DFT results

Formula	Symmetry	Case	Method	Remark	Work function Φ [eV]	observed
Ru	-	(001) film, about 9 Å thick, with Ir for the outermost Ru	DFT-PBEsol	-	5.51	-
tantalum niobium nitride (TaNbN2)	-	(010) slab, thickness ≈ 12 Å, indices referred to the ordered cell, C substituted for the outermost N	DFT (LDA)	-	4.87	-
fluorite-type Al2Cu(110) slab	-	10.1 Å thin film	DFT-PBEsol	-	4.54	-
TaN	-	(11-20) film, about 7 Å thick, with W for the outermost Ta	DFT (LDA)	-	5.05	-
Mn3Sn	P63/mmc	(0001) surface, 8.5 Å film	DFT-PBEsol	-	4.54	-
Hf3CoPd2Ge3	Amm2	(010) surface, 11.8 Å film	DFT-r2SCAN	-	3.65	-
cesium molybdenum iron phosphide (CsMoFeP2)	I-4m2	(100) slab, 3.9 Å thin film	DFT-PBE	doubtful	3.79	-
Os (osmium)	P63/mmc	(10-10) slab, 11.8 Å thin film	rev-vdW-DF2	-	4.88	work function 5.34 eV (single crystal, (10-10) face)
WMoC	P3m1	(11-20) surface, 4.6 Å film	WC	-	3.92	-
LaRu2P2	I4/mmm	(101) surface, 7.6 Å film	DFT-PBE	doubtful: the cells may differ in a second way, such as a distortion that only some of them made, so their differences needn't come from the stated change	4.60	-
Ba-Al compound BaAl4	I4/mmm	(100) slab, 6.8 Å thin film	DFT-PBEsol	-	3.67	-
La-Cu compound LaCu2	P6/mmm	(11-20) slab, 8.5 Å thin film	DFT-PBEsol	-	3.51	-
InB3P2Sb2(11-20) slab	R3m	5.6 Å thin film	DFT-r2SCAN	-	5.12	-
NbW2S3Se3	-	neutral vacancy on the Se sublattice (next to 3 W) in a sheet, 27-atom supercell	r²SCAN+SOC	doubtful	5.61	-
Ti-Ta-Ru compound TiTaRu2	P4/mmm	(110) slab, 6.6 Å thin film	DFT-PBEsol	-	4.67	-
Pb (metallic lead)	-	(0001) slab, thickness t ≈ 15 Å	DFT-r2SCAN	-	3.83	-
GeSe2 (germanium diselenide)	-	2D sheet	DFT-PBE	doubtful	5.65	-
AuTlSe2	I-4m2	(100) surface, 9.2 Å film	r²SCAN+rVV10	-	4.75	-
barium manganese phosphide (BaMn2P2)	-	(101) slab, thickness t ≈ 11 Å	DFT-r2SCAN	doubtful	3.80	-
WTe2	Pmn21	sheet, 2 layers	DFT-PBE	-	4.40	WTe2 (Pmn21): work function 4.9 eV ((001) face, laser ARPES)
zirconium titanium silicide (ZrTiSi4)	F222	(110) slab, 6.4 Å thin film	DFT-PBE	-	3.98	-
NiRu	P4/mmm	(101) surface, 10.5 Å film	AM05	-	4.99	-
NaTl (sodium thallide)	Pm-3m	(110) slab, 10.9 Å thin film	DFT-PBE	-	2.93	-
AlAs (aluminum arsenide)	-	(001) slab, thickness ~8 Å, B replacing the outermost Al atoms	PW91	-	5.42	-
Mn-Fe compound Mn3Fe4	R-3m	(0001) slab, 11.2 Å thin film	DFT-r2SCAN	doubtful	3.82	-
CaF2-type nickel disilicide(110) slab	-	5.8 Å thin film	DFT-PBE	-	4.97	NiSi2 (Fm-3m): work function 5.03 eV
LaB6 (lanthanum hexaboride)	Pm-3m	(111) slab, 9.5 Å thin film	r²SCAN+rVV10	-	4.11	work function 2.8 eV (single crystal, (111) face, 300 K, field-emission retarding potential)
Mo2ReS3Se3	Cm	2D sheet, 1L nanosheet	rev-vdW-DF2	doubtful	4.29	-
MoRu	P-6m2	(11-20) surface, 5.5 Å film	DFT-r2SCAN	-	4.36	-
Li-Mg-Cd compound Li2MgCd	Fm-3m	(110) slab, 9.5 Å thin film	DFT-PBE	-	3.49	-
Ni-Ti compound NiTi	-	(010) slab, thickness t ≈ 10 Å	DFT-PBEsol	-	4.35	-
Ta-W-Mo compound Ta2WMo2	C2/m	(100) slab, 19.4 Å thin film	AM05	-	3.55	-